Simulation summary

- Bi2O2Se (bismuth oxyselenide) (space group I4/mmm), structure from r2SCAN relaxation: DD-RSH-CAM with spin-orbit coupling calculated Eg (direct) 1.67 eV
- orthorhombic lanthanum indate: r²SCAN formation energy from the elements -2.8 eV per atom
- Sm2O3 (space group C2/m): PBE lattice parameter along the a axis 14.387 angstrom, unit cell dimension b 3.627 angstrom, c-axis lattice parameter 8.912 angstrom, β 100.26 degrees [lab value: a = 14.16, b = 3.621, c = 8.84 Å (powder X-ray diffraction, on the paper's own axes)]
- D022 vanadium trialuminide: vdW-DF2 formation energy from the elements -0.3 eV per atom [lab value: formation enthalpy -111 kJ/mol, or -0.288 eV per atom (at 298 K, by calorimetry)]
- wurtzite cadmium sulphide: BLYP mean atomic volume 28 A^3/atom [lab value: volume 25.12 Å³/atom (diffraction)]
- Th2S3 (thorium sesquisulfide) (space group Pnma): HSE06 formation energy from the elements -2.2 eV per atom [lab value: formation enthalpy -262 kcal/mol (298 K)]
- MnNb2O6 (space group Pbcn): RPBE lattice parameter along the a axis 14.612 angstrom, unit cell dimension b 5.926 angstrom, c-axis lattice parameter 5.136 angstrom [lab value: a = 14.424, b = 5.761, c = 5.084 Å (diffraction, on the paper's own axes)]
- CsDyTe3Zn (space group Cmcm): revTPSS mean atomic volume 36 A^3/atom [lab value: volume 35.46 Å³/atom (153 K, diffraction)]
- wolframite indium tantalate: r2SCANh effective isotropic shear modulus μ 79.0 GPa, E_iso 209 GPa, polycrystalline Poisson's ratio ν 0.323, single-crystal elastic constant C11 284 GPa, single-crystal elastic constant C12 163 GPa, single-crystal elastic constant C13 163 GPa
- Bi3FeMo2O12 (space group C2/c): HSEsol mean atomic volume 13 A^3/atom
- CrSb2 (chromium diantimonide) (space group Pnnm): revPBE lattice parameter along the a axis 6.092 angstrom, unit cell dimension b 6.966 angstrom, c-axis lattice parameter 3.339 angstrom [lab value: a = 6.025, b = 6.871 Å (marcasite, X-ray diffraction, on the paper's own axes)]
- Ag3PO4 (silver orthophosphate) (space group P-43n): MS2 formation energy from the elements -1.0 eV per atom [lab value: formation enthalpy -1005 kJ/mol (298 K)]
- F12H24N6O12S3Sb4 (space group P3): HSE06 low-frequency dielectric constant 10 [lab value: static permittivity 7.6 (single crystal, along a, independent of temperature)]
- K6P5S20Yb3 (space group C2/c): LDA lattice parameter along the a axis 26.412 angstrom, unit cell dimension b 12.279 angstrom, c-axis lattice parameter 24.624 angstrom, β 117.84 degrees
- Tl3PS4 (thallium tetrathiophosphate) (space group Pnma): BEEF-vdW mean atomic volume 31 A^3/atom [lab value: volume 26.53 Å³/atom (diffraction)]
- calcite-type ferrous carbonate: PBE+D3 (remark: D3 may have made this false) lattice parameter along the a axis 4.694 angstrom, c-axis lattice parameter 15.231 angstrom [lab value: a = 4.689, c = 15.373 Å (siderite, calcite type)]
- SrCd2Sb2 (space group P-3m1): rev-vdW-DF2 formation energy from the elements -0.5 eV per atom
- α-BiBO (space group C2): PBE (remark: it relaxed far from the starting structure) low-frequency dielectric constant 8 [lab value: static permittivity 12 (α, single crystal, 298 K, eps11 component, constant stress, impedance method)]
- palladium cobaltate delafossite: B3LYP formation energy from the elements -1.1 eV per atom
- Li2GeO3 (lithium metagermanate) (space group Cmc21): PBE lattice parameter along the a axis 9.692 angstrom, unit cell dimension b 5.528 angstrom, c-axis lattice parameter 4.931 angstrom [lab value: a = 9.634, b = 5.481, c = 4.843 Å (diffraction, on the paper's own axes)]
- AlGeNd (space group I41md): revTPSS lattice parameter along the a axis 4.216 angstrom, c-axis lattice parameter 14.670 angstrom [lab value: a = 4.226, c = 14.604 Å (tetragonal LaPtSi type, 20 K, neutron powder diffraction)]
- Co3Al2Si3O12 (space group Ia-3d): HSE06+D3 (remark: D3 may have made this false) lattice parameter along the a axis 11.366 angstrom [lab value: a = 11.459 Å (diffraction)]
- 1T-ZrS2 (space group P-3m1): HSE06 formation energy from the elements -1.8 eV per atom [lab value: formation enthalpy -1.98 eV/atom (powder, assessed value from the OECD NEA thermochemical review)]
- BIn2O12P3 (space group P63/m): HSE06 calculated Eg (direct) 6.07 eV
- AlCNb2 MAX phase: r2SCAN+D4 formation energy from the elements -0.6 eV per atom
- B15Na (space group Imma), structure from HSE06 relaxation: QSGW with the vertex calculated Eg (direct) 0.90 eV
- InRbS2 (space group C2/c): HSE06 calculated energy gap 3.2 eV
- cyanospinel mercuric potassium cyanide: RPBE effective isotropic shear modulus μ 3.46 GPa, E_iso 9.51 GPa, polycrystalline Poisson's ratio ν 0.375, single-crystal elastic constant C11 18.0 GPa, single-crystal elastic constant C12 10.1 GPa, single-crystal elastic constant C13 10.1 GPa
- zinc blende magnesium sulphide: HSE06 formation energy from the elements -1.6 eV per atom [lab value: MgS (Fm-3m): formation enthalpy -346 kJ/mol (298.15 K)]
- BiO12P3Pb3 (space group Cc): r²SCAN lattice parameter along the a axis 10.425 angstrom, unit cell dimension b 14.717 angstrom, c-axis lattice parameter 9.014 angstrom, β 125.26 degrees
- tetragonal TlSe (space group I4/mcm), on the r2SCAN+rVV10 structure: HSE06 calculated Eg (direct) 1.07 eV [lab value: smallest direct gap 0.99 eV (in the basal plane, polarised optical measurement)]
- FeTe2O5Br (space group P21/c): revPBE+D3 (remark: D3 may have made this false) spin moment per Fe atom 3.67 μB [lab value: ordered moment 4.02 μB (single crystal, for Fe, amplitude of incommensurate modulated moment, combined 1.8 K and 5 K data, neutron diffraction)]